Benchmark for Ca2AsI (R-3m)

### Lattice constant a
| source | value | notes |
|---|---|---|
| r2SCAN meta-GGA | 4.383 Å | calculated |
| HSE06 hybrid DFT | 4.395 Å | calculated |
| DFT (PBEsol) | 4.334 Å | calculated |
| measured | 4.397 Å | - |

### Volume
| source | value | notes |
|---|---|---|
| CHGNet 0.3.0+D3(BJ) (machine-learned potential) | 29.04 Å³/atom | calculated |
| HSE06 hybrid DFT | 31.26 Å³/atom | calculated |
| PET-OMAD-S (machine-learned potential) | 29.78 Å³/atom | calculated |
| PET-MAD-S 1.6 (machine-learned potential) | 31.09 Å³/atom | calculated |
| PBEsol+D3 | 28.76 Å³/atom | calculated |
| DFT (PBEsol) | 29.89 Å³/atom | calculated |
| r2SCAN+rVV10 | 30.42 Å³/atom | calculated |
| rev-vdW-DF2 | 30.34 Å³/atom | calculated |
| r2SCAN meta-GGA | 31.02 Å³/atom | calculated |
| HSEsol | 30.15 Å³/atom | calculated |
| DFT (PBE) | 31.44 Å³/atom | calculated |
| DFT-LDA | 28.57 Å³/atom | calculated |
| HSE06+D3 | 29.15 Å³/atom | calculated |
| measured | 31.10 Å³/atom | diffraction |

### Lattice constant c
| source | value | notes |
|---|---|---|
| DFT (PBEsol) | 22.05 Å | calculated |
| HSE06 hybrid DFT | 22.43 Å | calculated |
| r2SCAN meta-GGA | 22.37 Å | calculated |
| measured | 22.29 Å | diffraction |